DFT-r2SCAN gives Mn5PdPt4 [P4/m] a net spin moment of 0.00 μ_B/atom.
DFT-r2SCAN predicts that trigonal Cr2Mn3H5(10-12) surface [P-3m1, trigonal] has a specific surface energy of 1.13 J m-2.
DFT-HSE06 predicts that LiNiO2 [I41/a] has a formation energy per atom of -1.52 eV atom⁻¹. When LiNiO2 (R-3m) is measured, the formation enthalpy is -593.2 kJ/mol (powder, 298 K, high-temperature oxide melt drop solution calorimetry).
DFT-r2SCAN gives orthorhombic NbFeGe(0 1 3) surface [Pnma, orthorhombic] a specific surface energy of 2.05 J m-2.
r2SCAN+rVV10 gives ScNiAg3Bi3 [P3m1] a formation energy per atom of -0.13 eV atom⁻¹.
DFT-r2SCAN predicts that orthorhombic GaTiN2 [Amm2, orthorhombic] has a volume of 10.5 Å³/atom.
DFT-r2SCAN gives monoclinic Hf4Ir3Cu [Pm, monoclinic] a volume of 17.7 Å³/atom.
r2SCAN+rVV10 predicts that monoclinic ZrAs2Se5 [P21/m, monoclinic] has a net spin moment of 0.00 μ_B/atom.
DFT-r2SCAN gives trigonal LaYb2N3 [P-3m1, trigonal] a calculated E_gap of 0.00 eV.
DFT-r2SCAN predicts that trigonal Cu3InO6 [P-3m1, trigonal] has a volume of 11.5 Å³/atom.
r2SCAN+rVV10 gives trigonal LuAg3Br6 [P-31c, trigonal] a formation energy per atom of -1.06 eV atom⁻¹.
DFT-r2SCAN gives hexagonal Co4Ni(0001) surface [P63/mmc, hexagonal] a specific surface energy of 2.26 J m-2.
DFT-r2SCAN gives V4CuGa3 [P-4m2] a B_0 of 128 GPa.
r2SCAN+rVV10 predicts that CrTa18Nb4WS16 [Pm] (remark: the magnetic order is undecided) has a net spin moment of 0.05 μ_B/atom.
r2SCAN+rVV10 predicts that orthorhombic Rh5As2 [Cmcm, orthorhombic] (remark: the magnetic order is undecided) has a net spin moment of 0.02 μ_B/atom.
r2SCAN+rVV10 predicts that FeCoRhSbAs4 [P1] has a net spin moment of 0.02 μ_B/atom.
r2SCAN+rVV10 gives hexagonal Mg2Cr2S5 [P-6m2, hexagonal] a volume of 18.5 Å³/atom.
r2SCAN+rVV10 gives monoclinic yttrium sesquibromide (Y2Br3) [C2/m, monoclinic] a net spin moment of 0.00 μ_B/atom.
DFT-r2SCAN gives the (001) surface of Sc2RhIr11Sn2B2 [Pmm2] a specific surface energy of 2.35 J m-2.
DFT-r2SCAN gives trigonal ordered Sn0.7Ge0.3 [P-3, trigonal] a volume of 31.5 Å³/atom.
rev-vdW-DF2 gives Sn2Se3 [R-3m] a formation energy per atom of -0.39 eV atom⁻¹.
r2SCAN+rVV10 predicts that GeTeS4 [P-1] has a crystallographic density D_x of 3.33 g/cc, an energy relative to the most stable decomposition products of 82 meV/atom and a cohesive energy of 3.26 eV atom⁻¹.
DFT-HSE06 gives tetragonal V3O4 [I41md, tetragonal] an average altermagnetic splitting ⟨ΔE⟩ from HSE06 of 0.053 eV.
r2SCAN+rVV10 predicts that monoclinic AlSiNSeF2 [Cc, monoclinic] has a crystallographic density D_x of 3.45 g/cc, an energy relative to the most stable decomposition products of 101 meV/atom and a cohesive energy of 5.20 eV atom⁻¹.
DFT-r2SCAN predicts that ScPd4Ga3 [R3] has a calculated E_gap of 0.00 eV.
DFT-r2SCAN predicts that monoclinic BaClF5 [P21/m, monoclinic] has a volume of 15.4 Å³/atom.
DFT-r2SCAN gives Ca2Ge2O6(O2) [P-1] a net spin moment of 0.03 μ_B/atom.
DFT-r2SCAN gives the (10-11) surface of PbGe2O6 [P321] a specific surface energy of 1.28 J m-2.
r2SCAN+rVV10 gives triclinic CuHg3AlO5 [P1, triclinic] a calculated E_gap of 1.00 eV.
DFT-r2SCAN predicts that MgVSiO4 [Cmcm] has a formation energy per atom of -2.76 eV atom⁻¹.
DFT-r2SCAN predicts that Sr2SbF [P21/c] has a formation energy per atom of -2.31 eV atom⁻¹.
DFT-r2SCAN gives orthorhombic BaAlSn3 [Pnma, orthorhombic] a net spin moment of 0.00 μ_B/atom.